First-principles data

## Bi2TiMoO8 (C2), neutral Ti-on-Bi antisite (site 2 of 2), 24-atom cell, from the pure elements
RPBE results
remark: doubtful: it includes the strain energy of another functional's geometry
formation energy: -3.16 eV

## (100) TaNbP₂ surface (Imm2), 8.3-Å-thick slab
r2SCAN meta-GGA results
surface energy: 2.90 J/m²

## PdSn4 (Ccce)
r2SCAN meta-GGA results
density of states within about 0.2 eV of the Fermi level: 0.318 states/eV per atom

## MgTbPb (F4̄3m)
DFT (PBEsol) results
magnetic moment: 1.93 μB per atom

## Y2Zr2O7 (Fd-3m), neutral Zr vacancy, 44-atom cell, from the pure elements
rev-vdW-DF2 results
remark: doubtful: it includes the strain energy of another functional's geometry
formation energy: 16.06 eV

## low quartz (silicon dioxide), (0001) facet, 9.2-Å-thick slab
r2SCAN+rVV10 results
ionization energy: 8.76 eV
experimental value: SiO2 (amorphous): ionisation energy 9.4 eV

## SnGeO₄ (Pnc2), neutral Sn antisite on the Ge site, supercell of 24 atoms
HSE06@PBE results
calculated widest gap near the Fermi level: 3.403 eV
calculated gap between filled and empty levels: 3.403 eV

## Mo₃Re (P4/mmm), Ta dopant on a Mo site (next to 8 Mo), 4.17% Ta-doped
DFT (PBEsol) results
density of states within about 0.4 eV of the Fermi level: 0.804 states/eV per atom

## rutile-type ZrO2 (P42/mnm), (100) surface, 9.7 Å film
r2SCAN meta-GGA results
mean distance to the nearest neighbour: 2.015 Å
distance between the film's outermost nuclei: 9.276 Å
shortest distance between two atoms: 1.991 Å

## MgZn₃F₈ (Immm)
DFT (PBEsol) results
energy of mixing from ZnF2 and MgF2 in the P42/mnm structure: 1.440 meV/atom

## (112̄0) Ru₂N surface (R3̄m), 5.4-Å-thick slab
WC results
remark: doubtful: it includes the strain energy of another functional's geometry
surface energy: 1.45 J/m²

## scotlandite (lead(II) sulfite), (010) facet, 10.6-Å-thick slab
DFT-LDA results
ionization energy: 6.43 eV

## (112̄0) layered hexagonal aluminum nitride surface, 5.0-Å-thick slab
DFT-LDA results
ionization energy: 5.32 eV
experimental value: AlN (P63mc): ionisation energy 9.5 eV (air-exposed epitaxial film, unchanged after sputter and anneal, synchrotron ARUPS)

## Ge₃Si₃N₈ (P6̄), neutral N vacancy (next to 3 Ge), supercell of 28 atoms
r2SCAN0 results
calculated widest gap near the Fermi level: 2.324 eV
calculated gap between filled and empty levels: 0.000 eV
net spin moment of the cell: 1 μB
largest spin moment on one atom: 0.145 μB

## Mg₄ZnO₅ (R3̄m), neutral Mg vacancy (site 1 of 2), supercell of 40 atoms
DFT (PBEsol) results
net spin moment of the cell: 2.005 μB
largest spin moment on one atom: 0.238 μB

## MnFeC₂O₆ (R3̄), B dopant on a C site, 1 of 8 replaced
DFT (PBEsol) results
remark: not the ground state
net spin moment of the cell: 37 μB

## silver copper sulfide (AgCuS) (Cmcm), (010) facet, 6.7-Å-thick slab
vdW-DF-cx results
remark: doubtful: it includes the strain energy of another functional's geometry
surface energy: 0.64 J/m²

## Hf2GeSiO8 (I-4)
DFT (PBE) results
calculated widest gap near the Fermi level: 4.394 eV
calculated gap between filled and empty levels: 4.394 eV

## HfSn₃S₈ (C2/m), free-standing 2D crystal, 1-layer
DFT (PBE) results
ionization energy: 6.90 eV

## Na₃LiCl₄ (Pm3̄m)
DFT (PBEsol) results
density: 2.170 g/cm³
mean distance to the nearest neighbour: 2.751 Å
lattice constant a: 5.502 Å
mean distance from Li to its 6 nearest neighbours: 2.751 Å
mean distance from Na to its 6 nearest neighbours: 2.751 Å

## GeBi2Te4 (R3m)
DFT-LDA results
volume: 31.0 Å³ per atom
experimental value: GeBi2Te4 (R-3m): volume 29.61 Å³/atom (diffraction)

## Ti2Ga, (10-10) film, about 8 Å thick, with Sn for the outermost Ga
r2SCAN meta-GGA results
density of states within about 0.2 eV of the Fermi level: 0.860 states/eV per atom
spin polarisation near the Fermi level: -10.16 %
largest spin moment on one atom: 0.537 μB

## Cd2SeTe (R3m), As substituting for Te, 1 in 7
PET-OMAD-S+D3(BJ) (machine-learned potential) results
substitution energy: 1.20 eV

## In₃Al₂P₅ (I4̄m2)
PET-OMAD-S (machine-learned potential) results
remark: without LO-TO splitting
highest zone-center phonon: 424 cm⁻¹